DFT results

Crystal & Symmetry & Case & Method & Remark & Volume [Å³ per atom] & experiment \\
\hline
Al$_2$ScGaN$_4$ & No. 8 & - & r2SCAN & - & 9.4 & - \\
Ti$_2$NbHfN$_4$ & No. 139 & - & PET-OMAD-S (machine-learned potential) & - & 10.2 & - \\
HgPb$_5$Se$_3$Te$_3$ & No. 156 & - & PBEsol & - & 29.7 & - \\
Cs2NaTaTe4 & I-42m & - & TM & - & 39.8 & - \\
scheelite-type MoBaO$_4$ & - & (001) plane strained biaxially by -1.5% & PBEsol & - & 16.1 & unstrained MoBaO4 (I41/a): volume = 16.67 Å³/atom (298 K, diffraction) \\
ScAl2N3 & I-4m2 & -0.75% uniaxial strain along [100] & r2SCAN & - & 11.7 & - \\
GaBiTeO$_6$ & No. 149 & - & optB86b-vdW & - & 13.0 & - \\
VMo2 & Cmcm & - & SevenNet-0 (machine-learned potential) & doubtful: it relaxed to a cell whose proportions differ from the given one's by over 8% & 15.1 & - \\
WC-type ZrS & - & - & r2SCAN & - & 17.9 & ZrS (P4/nmm): volume = 19.88 Å³/atom (diffraction) \\
Ta2WMo & Fm-3m & - & vdW-DF-cx & - & 16.6 & - \\
YHBrI & No. 186 & +1% uniaxial deformation along [0001] & rVV10 & - & 24.8 & - \\
SrSnO3 & C2/m & - & r2SCAN & - & 14.9 & SrSnO3 (Pnma): volume = 13.07 Å³/atom (diffraction) \\
ZrN & No. 194 & - & r2SCAN & - & 12.1 & ZrN (Fm-3m): volume = 11.99 Å³/atom (diffraction) \\
Hf$_2$CuAs$_3$ & No. 115 & - & HSE06 & - & 18.1 & - \\
K2ZnCdSTe2 & Cm & - & r2SCAN & - & 31.7 & - \\
AuCuRh$_8$ & No. 83 & - & PET-MAD-S 1.6 (machine-learned potential) & - & 13.9 & - \\